{"compound": "TiNbMoIr", "space_group": "F4̄3m", "method": "SevenNet-l3i5 (machine-learned potential)", "remark": "without LO-TO splitting", "ω_max(Γ) [cm-1]": 188}
{"compound": "Cr₂GaC", "space_group": "R3m", "method": "MACE-MPA-0 (machine-learned potential)", "remark": "without LO-TO splitting", "ω_max(Γ) [cm-1]": 548}
{"compound": "CdSn4Te5", "space_group": "I4", "method": "r2SCAN", "remark": "without LO-TO splitting", "ω_max(Γ) [cm-1]": 106}
{"compound": "stannite Cu₂HgSnSe₄", "space_group": "I4̄2m", "system": "uniaxial ε_[110] = +1.5%, ε_⊥ = 0", "method": "PBEsol", "remark": "without LO-TO splitting", "ω_max(Γ) [cm-1]": 219}
{"compound": "Ta₂CrFe", "space_group": "Fm3̄m", "system": "biaxial ε_∥ = +1%, (001) plane", "method": "HSE06", "remark": "without LO-TO splitting", "ω_max(Γ) [cm-1]": 318}
{"compound": "CdGeN₂", "space_group": "I4̄2d", "method": "PBEsol", "remark": "without LO-TO splitting", "ω_max(Γ) [cm-1]": 759}
{"compound": "NbVMo₂", "space_group": "P4/mmm", "method": "MACE-MPA-0 (machine-learned potential)", "remark": "without LO-TO splitting", "ω_max(Γ) [cm-1]": 265}
{"compound": "AgCN", "space_group": "R3m", "method": "LDA", "remark": "doubtful: it relaxed to a cell whose proportions differ from the given one's by over 8%; without LO-TO splitting", "ω_max(Γ) [cm-1]": 2175, "measured": "highest zone-centre phonon 2164 cm⁻¹ (powder, infrared spectroscopy)"}
{"compound": "ScNi₂Si₂", "space_group": "I4/mmm", "method": "PBEsol", "remark": "without LO-TO splitting", "ω_max(Γ) [cm-1]": 474}
{"compound": "Pt2Mo-type VNi2", "space_group": "Immm", "system": "-2.4% biaxial strain in the (001) plane", "method": "HSE12", "remark": "without LO-TO splitting", "ω_max(Γ) [cm-1]": 306}
{"compound": "Y3ZrO", "space_group": "Pm-3m", "method": "PBEsol", "remark": "without LO-TO splitting", "ω_max(Γ) [cm-1]": 325}
{"compound": "AuCOBr", "space_group": "Pmmn", "method": "PET-OMAD-S+D3(BJ) (machine-learned potential)", "remark": "doubtful: it relaxed to a cell whose proportions differ from the given one's by over 8%; without LO-TO splitting", "ω_max(Γ) [cm-1]": 2131}